| formula | space group | case | theory | remark | result | observed |
|---|---|---|---|---|---|---|
| Fe2PtMn | I4/mmm, no. 139 | - | PBEsol | not the ground state | near-Fermi-level density of states (DOS, window half-width ≈ 0.2 eV) 0.885 states/eV per atom; average band velocity magnitude at EF 3.458 10⁵ m/s; spin polarisation in the vicinity of the Fermi level -4.55 %; maximum site-projected spin moment 3.091 μB | - |
| CuO2 | Cmcm, no. 63 | external pressure of 5 GPa | PBE+D3(BJ) | - | near-Fermi-level density of states (DOS, window half-width ≈ 0.2 eV) 0.937 states/eV per atom | - |
| cubic SrRuO3 | Pm-3m | - | BLYP | - | near-Fermi-level density of states (DOS, window half-width ≈ 0.2 eV) 0.436 states/eV per atom; spin polarisation in the vicinity of the Fermi level -11.20 %; maximum site-projected spin moment 1.382 μB | SrRuO3 (Pnma): ordered moment 1.4 μB (for Ru, at a low temperature, by neutron diffraction, on a powder) |
| RuNiCu3 | I4mm, no. 107 | under biaxial strain of -2.4% in the (110) plane | LDA | - | near-Fermi-level density of states (DOS, window half-width ≈ 0.2 eV) 1.004 states/eV per atom | - |
| WMoBi2I2 | P-6m2 | - | r2SCAN | - | near-Fermi-level density of states (DOS, window half-width ≈ 0.2 eV) 1.057 states/eV per atom | - |
| TiMoH | Amm2, no. 38 | under biaxial strain of -2.4% in the (001) plane | r2SCAN | - | near-Fermi-level density of states (DOS, window half-width ≈ 0.2 eV) 0.621 states/eV per atom; average band velocity magnitude at EF 4.456 10⁵ m/s | - |
| PbSi4CGe4 | Imm2, no. 44 | - | RPBE | doubtful | near-Fermi-level density of states (DOS, window half-width ≈ 0.2 eV) 0.140 states/eV per atom | - |
| PtNiAl2 | P21, no. 4 | under biaxial strain of -1.6% in the (010) plane | PBE | - | near-Fermi-level density of states (DOS, window half-width ≈ 0.2 eV) 0.221 states/eV per atom; ΔE vs. the undeformed cell 6.750 meV/atom; mean in-plane normal stress in the tension-positive convention -5.048 GPa | - |
| RuO2 | P42/mnm, no. 136 | - | PBE | - | near-Fermi-level density of states (DOS, window half-width ≈ 0.2 eV) 0.585 states/eV per atom; shear modulus (VRH average) 99.02 GPa; Hill-averaged Young's modulus 263.2 GPa; C11 294.1 GPa; C12 237.9 GPa; C13 189.4 GPa | - |
| BiRuO3 | R3c, no. 161 | - | r2SCAN | - | near-Fermi-level density of states (DOS, window half-width ≈ 0.2 eV) 0.573 states/eV per atom | - |
| In2NP | P3m1, no. 156 | under biaxial strain of -0.8% in the (10-10) plane | r2SCAN | - | near-Fermi-level density of states (DOS, window half-width ≈ 0.2 eV) 0.090 states/eV per atom; ΔE vs. the undeformed cell 1.306 meV/atom; mean in-plane normal stress in the tension-positive convention -1.242 GPa | - |
| Ti | Fm-3m | - | r2SCAN | - | near-Fermi-level density of states (DOS, window half-width ≈ 0.2 eV) 1.552 states/eV per atom; average band velocity magnitude at EF 3.514 10⁵ m/s; shear modulus (VRH average) 38.83 GPa; Hill-averaged Young's modulus 104.5 GPa; C11 135.6 GPa; C12 101.8 GPa | Ti (P63/mmc): shear modulus 43.8 GPa (293 K), Young's modulus 120 GPa (polycrystal, 99.4 wt.% purity) |